Simulation summary

We ran HSE on CuGaSeTe [I212121] and found that its lattice parameter a is 5.845 Å, its b-axis lattice constant is 5.893 Å, its lattice parameter c is 11.55 Å, its volumetric mass density is 5.675 g/cm^3, its average nearest-neighbor distance is 2.494 Å and its average nearest-neighbor distance around Te (CN = 4) is 2.593 Å.

We ran GGA-PBEsol on Ge3Y [Cmcm] (+1.6% biaxial strain in the (010) plane) and found that its lattice parameter a is 4.054 Å, its b-axis lattice constant is 20.49 Å, its lattice parameter c is 3.938 Å, its volumetric mass density is 6.229 g/cm^3, its average nearest-neighbor distance is 2.618 Å and its d_min(Y–first shell) is 2.951 Å.

We ran r²SCAN on Ag3BaMg2 [P6/mmm] and found that its lattice parameter a is 6.143 Å, its lattice parameter c is 4.405 Å, its volumetric mass density is 5.876 g/cm^3, its average nearest-neighbor distance is 2.948 Å and its average nearest-neighbor distance around Ba (CN = 18) is 3.702 Å.

When InSSiTe2 [C2] (at 2 GPa) is calculated with r2SCAN+D3(BJ), the lattice parameter a is 6.745 Å, the b-axis lattice constant is 11.58 Å, the lattice parameter c is 6.800 Å, the volumetric mass density is 5.383 g/cm^3, the average nearest-neighbor distance is 2.394 Å and the d_min(Te–first shell) is 2.498 Å.

We ran r2SCAN+D3(BJ) on 1T-HfTe2 (at 1 GPa) and found that its lattice parameter a is 3.943 Å, its lattice parameter c is 6.617 Å, its volumetric mass density is 8.083 g/cm^3, its average nearest-neighbor distance is 2.870 Å, its d_min(Hf–first shell) is 2.870 Å and its longest Hf–X distance (X = first-shell neighbor) is 2.870 Å. Measurements on HfTe2 (P-3m1) at ambient pressure find a = 3.951, c = 6.658 Å.

We ran HSE on Ag3PS4 [Pmn21] and found that its lattice parameter a is 7.753 Å, its b-axis lattice constant is 6.882 Å, its lattice parameter c is 6.595 Å, its volumetric mass density is 4.557 g/cm^3, its average nearest-neighbor distance is 2.239 Å and its d_min(P–first shell) is 2.045 Å. Measurements on Ag3PS4 (Pmn21) find a = 7.647, b = 6.858, c = 6.506 Å (diffraction, on the paper's own axes).

We ran HSE on BaIn2Te4 [I422] and found that its lattice parameter a is 8.667 Å, its lattice parameter c is 7.146 Å, its volumetric mass density is 5.428 g/cm^3, its average nearest-neighbor distance is 2.933 Å and its average nearest-neighbor distance around Te (CN = 2) is 2.812 Å.

We ran GGA-PBEsol on K3Cu3P2 [R-3m] and found that its lattice parameter a is 5.607 Å, its lattice parameter c is 19.82 Å, its volumetric mass density is 3.414 g/cm^3 and its average nearest-neighbor distance is 2.652 Å. In experiments on it, a = 5.72, c = 19.93 Å (diffraction).

When Si2GeSn [Cm] (-1.5% uniaxial strain along [010]) is calculated with r²SCAN, the lattice parameter a is 14.76 Å, the b-axis lattice constant is 4.020 Å, the lattice parameter c is 6.725 Å, the volumetric mass density is 4.146 g/cm^3, the average nearest-neighbor distance is 2.437 Å and the d_min(Si–first shell) is 2.363 Å.

When I2Cl [P1] is calculated with r2SCAN+D3(BJ), the lattice parameter a is 4.708 Å, the b-axis lattice constant is 5.385 Å, the lattice parameter c is 9.646 Å, the volumetric mass density is 4.032 g/cm^3, the average nearest-neighbor distance is 2.644 Å and the average distance from Cl to the nearest atom is 2.533 Å.

When F6NaRh [R-3] (-1.6% biaxial strain in the (0001) plane) is calculated with r²SCAN, the lattice parameter a is 5.058 Å, the lattice parameter c is 14.93 Å, the volumetric mass density is 3.613 g/cm^3, the average nearest-neighbor distance is 1.918 Å, the d_min(Rh–first shell) is 1.867 Å and the longest Rh–X distance (X = first-shell neighbor) is 1.867 Å. When unstrained F6NaRh (R-3) is measured, a = 5.24, c = 14.62 Å (powder XRD).

We ran r²SCAN on chalcopyrite CuTe2Tl (-0.5% biaxial strain in the (001) plane) and found that its lattice parameter a is 6.275 Å, its lattice parameter c is 12.73 Å, its volumetric mass density is 6.930 g/cm^3, its average nearest-neighbor distance is 2.657 Å, its d_min(Te–first shell) is 2.573 Å and its longest Te–X distance (X = first-shell neighbor) is 2.573 Å.

When InKS2 [R-3m] is calculated with r²SCAN, the lattice parameter a is 3.900 Å, the lattice parameter c is 21.86 Å, the volumetric mass density is 3.772 g/cm^3 and the average nearest-neighbor distance is 2.789 Å. In experiments on InKS2 (R-3m), a = 3.875, c = 21.794 Å (α-NaFeO2 type, normal conditions, quenched high-pressure phase).

We ran HSE on ordered GaP0.5As0.25Sb0.25 [Pmm2] and found that its lattice parameter a is 4.018 Å, its b-axis lattice constant is 8.044 Å, its lattice parameter c is 5.685 Å, its volumetric mass density is 4.858 g/cm^3, its average nearest-neighbor distance is 2.432 Å and its average nearest-neighbor distance around Ga (CN = 4) is 2.464 Å.

We ran r²SCAN on GeSn2 [P3m1] (+1.5% uniaxial strain along [0001]) and found that its lattice parameter a is 4.432 Å, its lattice parameter c is 22.17 Å, its volumetric mass density is 5.460 g/cm^3, its average nearest-neighbor distance is 2.694 Å, its d_min(Sn–first shell) is 2.670 Å and its longest Sn–X distance (X = first-shell neighbor) is 2.863 Å.

We ran HSE on ordered In0.2Ga0.4Al0.4N [Imm2] and found that its lattice parameter a is 3.201 Å, its b-axis lattice constant is 16.07 Å, its lattice parameter c is 4.535 Å, its volumetric mass density is 5.386 g/cm^3, its average nearest-neighbor distance is 1.926 Å and its average nearest-neighbor distance around Ga (CN = 4) is 1.960 Å.